Calculated properties

formula	symmetry	system	experiment	method	cell volume per atom [Å³ per atom]
orthorhombic Cu2GeSe3	Imm2	-0.5% (001) biaxial strain	unstrained Cu2GeSe3 (Cc): volume 21.48 Å³/atom (293 K, diffraction)	BEEF-vdW	22.9
Cs2BaCl4	I4/mmm	-	-	PBEsol+D3	41.5
TiGa2MgO6	R3	-	-	HSE06	9.9
Fe3Ta2Sc	P4/mmm	-	-	PBEsol	14.0